{"formula": "ordered CuIn₀.₅Ga₀.₅O₂", "sg": "P2/m, monoclinic", "xc": "MACE-MPA-0+D3(BJ) (machine-learned potential)", "V/N [Å³ per atom]": 13}
{"formula": "ordered AlSe₀.₅S₀.₅", "case": "freestanding sheet, +0.75% in-plane biaxial strain", "xc": "PBE+D3", "calculated energy gap [eV]": 2.0}
{"formula": "wurtzite GaP", "sg": "P63mc", "xc": "DFT-PBE", "V/N [Å³ per atom]": 21, "experimental value": "GaP (F-43m): volume 20.24 Å³/atom (diffraction)"}
{"formula": "NaLaHf2O6", "sg": "Amm2", "case": "started as Amm2", "xc": "DFT-PBE", "V/N [Å³ per atom]": 14}
{"formula": "MnFeCoSn", "sg": "F4̄3m, cubic", "xc": "DFT-PBEsol", "formation energy per atom [eV/atom]": 0.0}
{"formula": "WReS4", "sg": "P-6m2", "case": "at 3 GPa", "xc": "r²SCAN+rVV10", "total magnetic moment per atom [Bohr magnetons per atom]": 0.1}
{"formula": "ScAl₃O₆", "sg": "Pm, monoclinic", "case": "lattice parameters set to GaAl₃O₆ values", "xc": "DFT-PBEsol", "electron effective mass [m0]": 0.52}
{"formula": "TiWN₂", "sg": "P6̄m2, hexagonal", "xc": "DFT-PBEsol", "V/N [Å³ per atom]": 10}
{"formula": "L10 PdPt", "xc": "DFT-PBEsol", "lowest optical phonon frequency at Γ (imaginary shown as negative) [cm⁻¹]": 150.8}
{"formula": "Sr₂CoGa₃", "sg": "P6₃/mmc, hexagonal", "xc": "DFT-PBE", "V/N [Å³ per atom]": 22}
{"formula": "TiNbC2", "sg": "P4/mmm", "xc": "DFT-r2SCAN", "D(E) averaged from about 0.2 eV below to about 0.2 eV above EF [states/eV per atom]": 0.301, "Fermi-surface average of vF [10⁵ m/s]": 6.820}
{"formula": "tungsten disulfide (WS₂)", "sg": "P6₃/mmc, hexagonal", "case": "(0001)-plane biaxial strain: +2.4%", "xc": "PET-OMat-S+D3(BJ) (machine-learned potential)", "lowest optical phonon frequency at Γ (imaginary shown as negative) [cm⁻¹]": 22.69}
{"formula": "wurtzite ZnTe", "sg": "P63mc", "xc": "PBE+D3(BJ)", "calculated energy gap [eV]": 1.2, "experimental value": "ZnTe (P63mc): band gap 2.3 eV (nanostructure, micro-photoluminescence of single nanowires at room temperature)"}
{"formula": "ordered In₀.₅Ga₀.₅S", "sg": "P6₃mc, hexagonal", "xc": "r²SCAN+D3(BJ)", "orientationally averaged effective hole mass (harmonic average) [m0]": 0.401}
{"formula": "vanadium monoxide (VO)", "sg": "I4/mmm, tetragonal", "xc": "RPBE", "calculated energy gap [eV]": 0.0}
{"formula": "AuSn₃", "sg": "Pm3̄m, cubic", "xc": "DFT-r2SCAN", "remark": "doubtful", "D(E) averaged from about 0.2 eV below to about 0.2 eV above EF [states/eV per atom]": 0.282, "Fermi-surface average of vF [10⁵ m/s]": 11.62}
{"formula": "spinel CdCr2S4", "sg": "Fd-3m", "xc": "DFT-PBEsol", "Voigt–Reuss–Hill shear modulus [GPa]": 32.22, "polycrystalline Young's modulus (Hill) [GPa]": 86.60, "second-order elastic constant C11 [GPa]": 121.7, "second-order elastic constant C12 [GPa]": 77.72, "second-order elastic constant C44 [GPa]": 41.64, "largest atomic spin magnetic moment [μB]": 2.658, "experimental value": "ordered moment 3 μB (normal cubic spinel, single crystal, for Cr, 2 K, SQUID magnetometry)"}
{"formula": "AuB₃As₃", "sg": "Pm, monoclinic", "xc": "GFN1-xTB (tight binding)", "lowest optical phonon frequency at Γ (imaginary shown as negative) [cm⁻¹]": -153.4}
{"formula": "Pb₃ZrTi₂O₉", "sg": "Pmm2, orthorhombic", "case": "(001)-plane biaxial strain: -1%", "xc": "DFT-r2SCAN", "a [Å]": 3.942, "b [Å]": 11.72, "lattice parameter c [Å]": 4.412, "ρ_calc [g/cm3]": 7.760, "mean nearest-neighbour (NN) spacing [Å]": 2.018, "smallest first-neighbour distance of oxygen [Å]": 1.758}
{"formula": "Sr6V5O15", "sg": "P1", "xc": "DFT-r2SCAN", "largest atomic spin magnetic moment [μB]": 1.480}
{"formula": "WMoO6", "sg": "Imma", "xc": "DFT-PBEsol", "V/N [Å³ per atom]": 14}
{"formula": "Hf₂W", "sg": "Cmmm, orthorhombic", "xc": "DFT-PBE", "D(E) averaged from about 0.2 eV below to about 0.2 eV above EF [states/eV per atom]": 1.324}
{"formula": "WCrSi₄", "sg": "Cmmm, orthorhombic", "xc": "DFT (LDA)", "V/N [Å³ per atom]": 12}
{"formula": "Cu₃Sn", "sg": "P6₃/mmc, hexagonal", "case": "uniaxial strain ∥ [11̄00]: +3%", "xc": "DFT-PBEsol", "remark": "doubtful: the k-mesh, or the interpolation on it, may be too coarse; without LO-TO splitting", "highest Γ-point phonon frequency [cm⁻¹]": 229}
{"formula": "In₄YSc₃N₈", "sg": "P3m1, trigonal", "case": "-3% biaxial strain in (112̄0), no Poisson relaxation", "xc": "DFT-r2SCAN", "electron effective mass [m0]": 0.24}
{"formula": "SnPtSe₄", "sg": "P2/m, monoclinic", "xc": "PBE+D3(BJ)", "V/N [Å³ per atom]": 22}
{"formula": "SiSn", "sg": "F-43m", "xc": "DFT-r2SCAN", "relative energy vs. the I4̄m2 polymorph [meV/atom]": -316.8}
{"formula": "ordered Ta₀.₂Nb₀.₈N", "sg": "R3̄m, rhombohedral", "case": "at a pressure of 12 GPa", "xc": "SevenNet-0 (machine-learned potential)", "V/N [Å³ per atom]": 11}
{"formula": "MnFeSe₂", "sg": "P3̄m1, trigonal", "case": "uniaxial strain ∥ [0001]: -1.6%", "xc": "optB88-vdW", "remark": "doubtful", "D(E) averaged from about 0.2 eV below to about 0.2 eV above EF [states/eV per atom]": 0.424, "electron spin polarization in an energy window around EF [%]": 31.31}
{"formula": "KLaNBr", "sg": "R3m, rhombohedral", "case": "(112̄0)-plane biaxial strain: +0.8%", "xc": "DFT-PBEsol", "lowest optical phonon frequency at Γ (imaginary shown as negative) [cm⁻¹]": 68.21, "mean high-frequency relative permittivity": 4.901, "zero-frequency electronic refractive index (directional average)": 2.214}
{"formula": "Zr₆BSn₂", "sg": "P6̄2m, hexagonal", "xc": "DFT-PBE", "ρ_calc [g/cm3]": 7.014, "mean nearest-neighbour (NN) spacing [Å]": 2.797, "a [Å]": 7.675, "lattice parameter c [Å]": 3.693, "Zr-site bond distance averaged over the first neighbor shell [Å]": 2.988}
{"formula": "ScPb2NbO6", "sg": "Pmm2", "case": "-0.8% uniaxial strain along [010]", "xc": "MACE-MPA-0 (machine-learned potential)", "strain energy per atom [meV/atom]": 0.418, "uniaxial normal stress (compression negative) [GPa]": -1.146}